At the GGA-PBE level, LaRhO3 in Pnma shows a formation energy per atom of -2.11 eV per atom.

According to r²SCAN, Eu2TiO5 in P21/m has a volume per atom of 14.0 A^3/atom. Experiment gives Eu2TiO5 (Pnma) a volume of 14.05 Å³/atom (diffraction).

According to r²SCAN, Hg2TeBr6 in P1 has a r2SCAN electronic dielectric constant of 4.83.

At the r2SCAN+rVV10 level, RbVSe2 in P-1 shows a formation energy per atom of -1.14 eV per atom.

At the r²SCAN level, La2Pd3Si5 in Ibam shows a theoretical density of 6.77 g/cc, an energy above the convex hull of competing phases of -34 meV per atom, a cohesive energy of the solid of 5.22 eV per atom and a DOS at the Fermi level of 0.26 per eV per atom.

According to r²SCAN, Zr2Al in Fddd has a theoretical density of 5.49 g/cc, an energy above the convex hull of competing phases of 60 meV per atom, a cohesive energy of the solid of 5.34 eV per atom and a DOS at the Fermi level of 1.09 per eV per atom. As measured, Zr2Al (phase not stated) has a density of 5.654 g/cm³ (X-ray density).

At the r2SCAN+rVV10 level, NaAgO2 in Cmcm shows a theoretical density of 4.86 g/cc, an energy above the convex hull of competing phases of 86 meV per atom and a cohesive energy of the solid of 3.26 eV per atom.

At the r2SCAN+rVV10 level, CsAgFeF6 in P4_1 shows a total magnetic moment per atom of 0.00 μB/atom.

At the r2SCAN+rVV10 level, VO(OH) in Cmc2_1 shows a theoretical density of 3.85 g/cc, an energy above the convex hull of competing phases of 33 meV per atom and a cohesive energy of the solid of 5.32 eV per atom. Experimentally, VO(OH) (montroseite, Pnma) has a density of 4 g/cm³.

At the r2SCAN+U level, Fe8Ge3O16 in Cm shows a formation energy per atom of -1.69 eV per atom.

At the r²SCAN level, CeNb3O9 in I4mm shows a theoretical minimum direct band gap of 0.33 eV.

According to a learned potential, on a structure that the potential relaxed and DFT didn't, Ta3Mn3BeSi2 in P-62m has a mean atomic volume of the structure optimised with a machine-learned potential and not with DFT of 13.06 A^3/atom, an energy of formation ΔE_f from a machine-learned interatomic potential at the geometry optimized with that potential rather than DFT of -0.421 eV per atom and a ML-potential decomposition energy (negative if stable, structure relaxed by the potential and not by DFT) of 42 meV per atom.

At the r2SCAN+rVV10 level, RbRhOF4 in C2/m shows a maximum on-site magnetic moment of 0.51 μ_B, a magnetization of 0.00 T and a magnetic energy difference ΔE = E_other − E_FM (lowest-energy other order) of -41.2 meV per magnetic atom.

According to r²SCAN, ScMgAlC2 in P3m1 has a volume per atom of 12.8 A^3/atom.

According to r2SCAN+rVV10, BaCa2Bi2 in P-3m1 has a theoretical density of 5.26 g/cc, an energy above the convex hull of competing phases of -28 meV per atom and a cohesive energy of the solid of 3.48 eV per atom.

According to the learned potential PET-MAD, at its own relaxed structure and not DFT's, Hf2SbTe5I in C2/m has a volume from machine-learning force field relaxation without DFT refinement of 34.94 A^3/atom, a MLIP formation energy of the MLIP-relaxed structure of -0.747 eV per atom and a ML-potential energy above competing phases at the potential's own optimised structure of 30 meV per atom.

At the HSEsol level, Tl3InCl6 in P-1 shows a total magnetic moment per atom of 0.00 μB/atom.

At the GGA-PBE level, CsFe2As2 in I4/mmm shows a formation energy per atom of -0.30 eV per atom.

According to r2SCAN+rVV10, Tl2Cu2HfTe4 in Ibam has a volume per atom of 29.3 A^3/atom.

At the r²SCAN level, HoNiGe3 in Cmmm (remark: 4f levels left out) shows a theoretical bandgap of 0.00 eV.

At the r2SCAN+rVV10 level, CaPdCl6 in P-31c shows a total magnetic moment per atom of 0.00 μB/atom.

At the r²SCAN level, Si4P3H7 in R3 shows a volume per atom of 16.6 A^3/atom.

According to r2SCAN+U, Mn2SeO6 in P312 has a maximum on-site magnetic moment of 4.28 μ_B, a magnetization of 0.99 T and a magnetic energy difference ΔE = E_other − E_FM (lowest-energy other order) of 4 meV per magnetic atom.

According to r2SCANh, Ra2AcBiO6 in Fm-3m has a volume per atom of 18.3 A^3/atom.